Computed values

crystal, space group, measured, method, atomic volume [Å³/atom]
W₂RuN, P6̄m2, -, PBEsol, 12.4
Mg₅S₂Te₃, I4̄m2, -, r2SCAN, 28.8
Y₂PSb, P4/mmm, -, r2SCAN, 26.5
LaZnAsO, R3̄m, -, r2SCAN, 19.5
Ru₂HfSi, P4/mmm, -, r2SCAN, 14.5
tungsten diboride, R3̄m, WB2 (P6/mmm): volume 8.03 Å³/atom (diffraction), r2SCAN+rVV10, 9.5
LiH₄WNS₄, I4̄, -, SCAN+rVV10, 16.7
CaMgPH, P4/nmm, -, TPSSh, 17.4
CuGa3Bi2Se2, P-4m2, -, HSE06, 26.9
MgScAu₂, P4/mmm, -, PBEsol, 18.2
hafnium germanate, Cmmm, HfGeO4 (I41/a): volume 10.34 Å³/atom (diffraction), r2SCAN, 10.9
B7NSb6, I-4m2, -, r2SCAN, 16.3
Ta₂HfW₅, Pmm2, -, PET-OMAD-S (machine-learned potential), 16.9
Zr₄CN₂, I4/mmm, -, r2SCAN, 14.2
Ti₂ZnGe, I4/mmm, -, MACE-MPA-0 (machine-learned potential), 15.3
SbInO₃, Pnma, -, PBEsol, 13.3